Computed values

1. CoNi12Ga3 (space group P4/mmm): MACE-MPA-0 (machine-learned potential) volume 11.3 Å³/atom
2. BiNiO3 (space group R-3c): SevenNet-l3i5 (machine-learned potential) volume 11.4 Å³/atom
3. hexagonal ZnTe (space group P6_3/mmc), starting from the NiAs-type structure: DFT-LDA calculated band gap 0.00 eV [measured: ZnTe (F-43m): band gap = 2.26 eV]
4. rhombohedral Nb2HfSi2C5 (space group R3m), ε_biax = -4.5% in the (0001) plane: r2SCAN meta-GGA lattice constant a 3.141 Å, lattice constant c 42.88 Å, density 6.536 g/cm³, mean distance to the nearest neighbour 1.946 Å, shortest distance from C to its first shell of neighbours 1.855 Å, longest distance from C to its first shell of neighbours 2.219 Å
5. monoclinic GaPd8Ni2 (space group C2/m): r2SCAN meta-GGA (remark: doubtful: it includes the strain energy of another functional's geometry) formation energy -0.16 eV/atom
6. tetradymite-type Sb2SeTe2 (space group R-3m): DFT-LDA shear modulus (Hill average) 25.81 GPa, Young's modulus (Hill average) 64.14 GPa, elastic constant C11 91.26 GPa, elastic constant C12 23.28 GPa, elastic constant C13 27.46 GPa, elastic constant C33 48.95 GPa
7. 1T-TiSe2 (space group P-3m1), -1.5% uniaxial strain along [1-100]: MS2 density of states within about 0.2 eV of the Fermi level 0.226 states/eV per atom, mean Fermi velocity 3.536 10⁵ m/s
8. tetragonal Ta7CaO9 (space group P4/mmm), at the lattice parameters of BaTa7O9: DFT (PBEsol) elastic constant C33 352.7 GPa, elastic constant C44 66.39 GPa, Poisson's ratio (Hill average) 0.273, longitudinal speed of sound in a polycrystal 5.694 km/s, transverse speed of sound in a polycrystal 3.180 km/s, elastic Debye temperature 452.4 K
9. tetragonal Ni8Pt (space group I4/mmm): PET-OMat-S (machine-learned potential) shear modulus (Hill average) 90.32 GPa, Young's modulus (Hill average) 236.4 GPa, elastic constant C11 350.0 GPa, elastic constant C12 103.2 GPa, elastic constant C13 167.1 GPa, elastic constant C33 281.2 GPa
10. tetragonal PdVTa (space group P4mm), at 4.5 gigapascals: DFT (PBEsol) density of states within about 0.2 eV of the Fermi level 0.881 states/eV per atom
11. orthorhombic Rh5Ta (space group Cmmm), ε_biax = -0.5% in the (010) plane: DFT (PBEsol) density of states within about 0.2 eV of the Fermi level 0.806 states/eV per atom, energy relative to the unstrained cell 1.013 meV/atom, mean in-plane stress, positive in tension -2.335 GPa
12. rhombohedral Sn2CoMn3V2 (space group R3m): DFT-LDA (remark: doubtful: it includes the strain energy of another functional's geometry) formation energy -0.03 eV/atom